| Formula | Symmetry | Case | Functional | Remark | Result | experiment |
|---|---|---|---|---|---|---|
| Na2ZnPbO4 | I-4m2 | at 3 GPa | MACE-MPA-0 (machine-learned potential) | - | shear modulus (Hill average) 52.24 GPa; Young's modulus (Hill average) 132.4 GPa; elastic constant C11 187.7 GPa; elastic constant C12 43.05 GPa; elastic constant C13 60.40 GPa; elastic constant C33 151.6 GPa | - |
| Li3Ag3Sn2 intermetallic | Pmm2 | - | PET-OMAD-S (machine-learned potential) | - | shear modulus (Hill average) 34.01 GPa; Young's modulus (Hill average) 85.68 GPa | - |
| TaVFe2 intermetallic | P4/mmm | - | PET-OMat-S (machine-learned potential) | - | shear modulus (Hill average) 74.82 GPa; Young's modulus (Hill average) 200.8 GPa; elastic constant C11 361.4 GPa; elastic constant C12 101.1 GPa; elastic constant C13 167.7 GPa; elastic constant C33 306.9 GPa | - |
| wurtzite InN | P63mc | - | DFT (PBE) | doubtful | shear modulus (Hill average) 51.13 GPa; Young's modulus (Hill average) 134.4 GPa; elastic constant C11 195.4 GPa; elastic constant C12 93.39 GPa; elastic constant C13 75.57 GPa; elastic constant C33 204.8 GPa | C12 104 GPa (wurtzite, 300 K); InN (P63mc): C11 225 GPa (film, grazing-incidence inelastic x-ray scattering), C13 108 GPa (film, grazing-incidence inelastic x-ray scattering), C33 265 GPa (film, grazing-incidence inelastic x-ray scattering) |
| Ba3PbTa2O9 | P-3m1 | - | MACE-MPA-0 (machine-learned potential) | - | shear modulus (Hill average) 47.87 GPa; Young's modulus (Hill average) 125.5 GPa; elastic constant C11 184.9 GPa; elastic constant C12 71.41 GPa; elastic constant C13 79.62 GPa; elastic constant C33 161.3 GPa | - |
| Ga3Al3NP5 | Pmm2 | - | PET-OMAD-S (machine-learned potential) | - | shear modulus (Hill average) 48.61 GPa; Young's modulus (Hill average) 123.7 GPa | - |
| magnesium zinc oxide Mg3ZnO4 | P4/mmm | - | DFT-LDA | - | shear modulus (Hill average) 118.9 GPa; Young's modulus (Hill average) 291.5 GPa; energy relative to the R-3m structure -2.30 meV/atom; transverse speed of sound in a polycrystal 5.081 km/s; elastic Debye temperature 801.7 K | - |
| sodium lithium aluminum sulfide NaLiAl2S4 | C2221 | - | MACE-MPA-0 (machine-learned potential) | - | shear modulus (Hill average) 12.02 GPa; Young's modulus (Hill average) 32.56 GPa; Poisson's ratio (Hill average) 0.355; longitudinal speed of sound in a polycrystal 5.204 km/s; transverse speed of sound in a polycrystal 2.469 km/s; elastic Debye temperature 293.6 K | - |
| wurtzite AlN | P63mc | - | RPBE+D3 | - | shear modulus (Hill average) 121.6 GPa; Young's modulus (Hill average) 302.7 GPa; elastic constant C11 378.4 GPa; elastic constant C12 132.1 GPa; elastic constant C13 98.27 GPa | shear modulus 127 GPa (ceramic), Young's modulus 330 GPa (hexagonal), C11 411 GPa (wurtzite, single crystal, Brillouin scattering), C12 149 GPa (wurtzite, 298 K), C13 98.9 GPa (single crystal, ultrasonic pulse-echo) |
| GaAl2Sb2As | P3m1 | - | PET-OMat-S (machine-learned potential) | - | shear modulus (Hill average) 31.33 GPa; Young's modulus (Hill average) 78.18 GPa; elastic constant C11 97.81 GPa; elastic constant C12 30.92 GPa; elastic constant C13 24.94 GPa; elastic constant C33 107.8 GPa | - |
| dhcp Al | P63/mmc | started as P63/mmc | EAM (force field) | - | shear modulus (Hill average) 25.16 GPa; Young's modulus (Hill average) 67.61 GPa; energy relative to the fcc structure 16.14 meV/atom | Al (Fm-3m): shear modulus 25 GPa, Young's modulus 70 GPa (bulk) |
| In4NPAs2 | Cm | - | DFT-LDA | doubtful | shear modulus (Hill average) 27.35 GPa; Young's modulus (Hill average) 72.64 GPa; Poisson's ratio (Hill average) 0.328; Vickers hardness (empirical estimate) 4.130 GPa; longitudinal speed of sound in a polycrystal 4.309 km/s; transverse speed of sound in a polycrystal 2.180 km/s | - |
| MoCo3GeSi3 | R3 | - | PET-OMat-S (machine-learned potential) | - | shear modulus (Hill average) 79.52 GPa; Young's modulus (Hill average) 206.6 GPa; elastic constant C11 274.8 GPa; elastic constant C12 109.6 GPa; elastic constant C13 124.4 GPa; elastic constant C33 275.7 GPa | - |
| wurtzite SiGe | - | - | GFN1-xTB (tight binding) | - | shear modulus (Hill average) 37.98 GPa; Young's modulus (Hill average) 97.62 GPa; energy relative to the P3m1 structure 15.80 meV/atom | - |
| Nb7NiSi8 | Pm | - | MACE-MPA-0 (machine-learned potential) | - | shear modulus (Hill average) 59.68 GPa; Young's modulus (Hill average) 160.8 GPa; Poisson's ratio (Hill average) 0.347; longitudinal speed of sound in a polycrystal 6.278 km/s; transverse speed of sound in a polycrystal 3.036 km/s; elastic Debye temperature 412.2 K | - |
| scandium gallium oxide ScGaO3 | R32 | - | MACE-MPA-0 (machine-learned potential) | - | shear modulus (Hill average) 76.41 GPa; Young's modulus (Hill average) 200.4 GPa; elastic constant C11 304.9 GPa; elastic constant C12 140.8 GPa; elastic constant C13 112.1 GPa; elastic constant C33 264.6 GPa | - |